First-principles data

When HfSiC2 in P3m1 (P3m1 configuration, 38% heteroatomic pairs) is calculated with GGA-PBE, the energy of formation is -0.10 eV per atom.
Measurements on SnSO4 (Pnma) find a formation enthalpy of -887 kJ/mol. When SnSO4 (tin(II) sulfate) in Pnma is calculated with r2SCAN+rVV10, the energy of formation is -1.54 eV per atom.
We ran revPBE on GaAlPSb in Pmm2 (remark: doubtful: it includes the strain energy of another functional's geometry) and found that its energy of formation is -0.27 eV per atom.
In the lab, SnS2 (P-3m1) shows a formation enthalpy of -40 kcal/mol (298 K). We ran LDA on 2H-stannic sulfide and found that its energy of formation is -0.54 eV per atom.
Experiment gives SiC (phase not stated) a formation enthalpy of -66.98 kJ/mol (298 K). We ran PET-MAD-S 1.6 (machine-learned potential) on 39R-SiC in R3m and found that its energy of formation is -0.34 eV per atom.
We ran r²SCAN on Pb3ZrSn2O9 in Cm (remark: doubtful: it includes the strain energy of another functional's geometry) and found that its energy of formation is -1.97 eV per atom.
In experiments on HfSiO4 (I41/amd), the formation enthalpy is -2050 kJ/mol (powder, 298 K, drop solution calorimetry). When HfSiO4 (hafnium(IV) silicate) in P-3m1 is calculated with GGA-PBE, the energy of formation is -2.93 eV per atom.
When Sr2Eu3Ge10 in P-3m1 is calculated with PBE+U, the energy of formation is -0.51 eV per atom.
We ran rev-vdW-DF2 on HfWS4 in P-4m2 (remark: doubtful: it includes the strain energy of another functional's geometry) and found that its energy of formation is -0.76 eV per atom.
When PtCd2Zn in P4/mmm is calculated with SevenNet-l3i5 (machine-learned potential), the energy of formation is -0.18 eV per atom.
We ran BLYP on Mg2Ag3In3 in P-6m2 and found that its energy of formation is -0.06 eV per atom.
We ran BLYP on BaSrBiCl in P4/mmm and found that its energy of formation is -1.57 eV per atom.
When NbSiC2 in P3m1 (P3m1 order with 12% unlike pairs) is calculated with PET-MAD-S 1.6 (machine-learned potential), the energy of formation is -0.12 eV per atom.
We ran PET-OMat-S (machine-learned potential) on Ta3V8W in R3m and found that its energy of formation is -0.12 eV per atom.
We ran GGA-PBE on B6AlSb7 in Cm and found that its energy of formation is 0.38 eV per atom.
When KScZr2O6 in Amm2 is calculated with r²SCAN, the energy of formation is -3.31 eV per atom.
When PtZnSeTe in P4/mmm is calculated with PET-OMAD-S (machine-learned potential), the energy of formation is -0.19 eV per atom.
When TeSbBr in P-6m2 is calculated with rev-vdW-DF2, the energy of formation is -0.02 eV per atom.
When YGa3 in Pm-3m is calculated with PET-OMat-S (machine-learned potential), the energy of formation is -0.52 eV per atom.
When Na2NbNO6 in R32 is calculated with GGA-PBEsol, the energy of formation is -1.43 eV per atom.
Measurements on ZnS (phase not stated) find a formation enthalpy of -201.7 kJ/mol, or -1.0451 eV/atom (298 K). When 6H-zinc monosulfide (P63mc configuration 2 prior to optimization) is calculated with PBE+D3, the energy of formation is -0.90 eV per atom.
We ran GGA-PBEsol on SnGeSb2Te5 in P1 (P1 configuration, 44% heteroatomic pairs) and found that its energy of formation is -0.10 eV per atom.
We ran LDA on VWCN in Pmn2_1 and found that its energy of formation is -0.81 eV per atom.
We ran revPBE on WTa3Se2Te6 in P3m1 (remark: doubtful: it includes the strain energy of another functional's geometry) and found that its energy of formation is -0.28 eV per atom.